In experiments on K3VO4 (I-42m), the volume is 17.82 Å³/atom (diffraction). According to r2SCAN+rVV10, cubic K₃VO₄ (tripotassium vanadate) in I4̄3m has a volume of 17.0 Å³ per atom.

At the a calculation of effective masses (r2SCAN on HSE06's structure, without spin-orbit coupling) level, CaBePH in P4/nmm (remark: or more) shows a hole mass in the heaviest direction of 50 mₑ.

At the r2SCAN+rVV10, for the best-conducting or the mean polarisation level, tetragonal lithium strontium bismuth iodide (LiSrBi₂I) in P4/nmm shows an energy of the lowest plasmon for the best-conducting or the mean polarisation of 14.21 eV.

At the linear response in PBEsol level, A15 Mo₃Pt in Pm3̄n shows an electron-phonon coupling λ of 1.02.

In experiments on SbI3 (R-3), the band gap is 2.2 eV. According to HSE06, rhombohedral SbI₃ (antimony(III) iodide) in R3̄c has a calculated band gap of 0.98 eV.

At the a learned potential, which relaxed it where DFT didn't level, tetragonal lanthanum nickel carbide (LaNiC) in P4/mmm shows a volume, as a learned potential alone relaxes it of 17.56 Å³ per atom, a formation energy, as a learned potential alone relaxes it of -0.236 eV per atom and an energy above rivals, as a learned potential alone relaxes it of 88 meV per atom.

At the HSE06 level, rhombohedral Ge1 Li1 S1 in R3̄m shows a formation energy of -0.83 eV per atom.

At the r²SCAN level, triclinic Ge1 Hg2 Li2 Te5 in P1 shows a net magnetic moment of 0.00 μB per atom.

At the r²SCAN level, rhombohedral AgCrSe₂ (silver chromium diselenide) in R3̄m shows a density of 6.64 g/cm³ and a cohesive energy of 3.40 eV/atom.

According to r²SCAN, hexagonal LaNiPb intermetallic in P6₃/mmc has a calculated band gap of 0.00 eV.

At the r2SCAN, from the optical spectrum level, orthorhombic MgGa intermetallic in Pmma shows a plasma energy of the free electrons of 7.34 eV.

In the lab, NiS2 (Pa-3) shows a band gap of 0.27 eV. According to r²SCAN, tetragonal NiS₂ (nickel disulphide) in P4̄m2 has a calculated band gap of 0.00 eV.

At the r²SCAN level, hexagonal CaMgGa intermetallic in P6̄2m shows a density of 3.06 g/cm³, an energy above competing phases of -16 meV/atom, a cohesive energy of 2.61 eV/atom and a states at Fermi level of 0.61 per eV per atom.

At the r²SCAN level, orthorhombic ZnGaAl intermetallic in Cmcm shows a density of 5.37 g/cm³, a cohesive energy of 2.49 eV/atom and a states at Fermi level of 0.381 per eV per atom.

According to r2SCAN's bands with HSE06's correction to the gap (with spin-orbit coupling), berndtite (tin(IV) sulfide) in P3̄m1 (temperature: 600, doping: 20) has a calculated band gap with spin-orbit coupling, negative for an overlap of 2.31 eV.

According to a learned potential, harmonic, on a structure that the potential relaxed and DFT didn't, tetragonal scandium ruthenium silicide (ScRu₂Si₂) in I4/mmm (element: Sc) has a lowest optical phonon at Γ (negative if imaginary) by a learned potential of 151 cm⁻¹, a highest phonon at Γ without the LO shift by a learned potential of 467 cm⁻¹, a lowest phonon among the waves that double the cell (negative if imaginary) by a learned potential of 73 cm⁻¹, a most imaginary phonon (negative, or 0 if there is none) by a learned potential of 0 cm⁻¹, a top of the phonon spectrum by a learned potential of 467 cm⁻¹ and a mean phonon frequency by a learned potential of 252 cm⁻¹.